Computed values

## C5H6N2O5 (space group P-1), at 2 GPa
rVV10 results
hole mass (harmonic mean over directions): 2.002 m_e

## C4H6N2Se3 (space group P2_1/c, No. 14)
r2SCAN+D3(BJ) results
remark: doubtful
hole mass (harmonic mean over directions): 3.880 m_e

## AsTe (space group Cmcm, No. 63)
SCAN+rVV10 results
remark: doubtful
mean Fermi velocity: 11.49 10⁵ m/s

## orthorhombic perovskite strontium molybdate(IV) (space group Imma, No. 74), (001)-plane biaxial strain: +1.6%
HSE03 results
calculated band gap: 0.00 eV

## V2IrNi2Si4 (space group P3m1, No. 156), +2% axial strain in the [0001] direction
vdW-DF-C09 results
density of states within about 0.2 eV of the Fermi level: 0.573 states/eV per atom
spin polarisation near the Fermi level: 39.48 %
largest spin moment on one atom: 0.636 μB

## 87R-silicon carbide, +0.75% axial strain in the [1-100] direction
MACE-MPA-0 (machine-learned potential) results
volume: 10.6 Å³/atom
measured: unstrained SiC (R3m): volume 10.36 Å³/atom (diffraction)

## AlPS2 (space group P2/c, No. 13)
PET-OMAD-S (machine-learned potential) results
volume: 18.2 Å³/atom

## Mg2In2O5 (space group P6_3/mmc, No. 194)
HSE06+BSE results
refractive index at 589 nm with excitons: 2.094

## MnRh2Cd4 (space group P4/mmm, No. 123), at the lattice parameters of MnRh2Ga4
hybrid DFT (HSE06) results
density of states within about 0.4 eV of the Fermi level: 0.339 states/eV per atom
largest spin moment on one atom: 4.191 μB

## HgGa4As4S (space group R3m, No. 160), (10-10)-plane biaxial strain: -2.4%
DFT (r2SCAN) results
volume: 22.6 Å³/atom

## iron monosilicide (space group P2_1/c, No. 14), -0.8% axial strain in the [100] direction
DFT-PBEsol results
net magnetic moment: 0.37 μB/atom
measured: unstrained FeSi (phase not stated): saturation moment per atom 0.1 μB (5 K, disordered alloy, per Fe atom, magnetisation measurements)

## C26H8F4N4S2 (space group P2_1/c, No. 14), pressure: 1 GPa
HSE06+D3 results
remark: doubtful
mean electron effective mass: 1.71 m_e

## Hf3RhNi2Al3 (space group P-62m, No. 189)
DFT (r2SCAN) results
density: 9.660 g/cm³
mean distance to the nearest neighbour: 2.592 Å
lattice constant a: 6.801 Å
lattice constant c: 3.590 Å
mean distance from the Ni site to its 9 nearest neighbours: 2.671 Å

## Sc2GeTe4 (space group I-4m2, No. 119)
PET-OMAD-S (machine-learned potential) results
formation energy: -0.82 eV/atom

## Ba2HfOS3 (space group Immm, No. 71), ε_biax = +1% in the (001) plane, all other strains zero
revTPSS results
calculated smallest direct gap: 1.768 eV

## yttrium monosulfide (space group Fm-3m, No. 225), at the lattice parameters of LaS
DFT-PBEsol results
mean distance to the nearest neighbour: 2.902 Å
mean distance from the Y site to its 6 nearest neighbours: 2.902 Å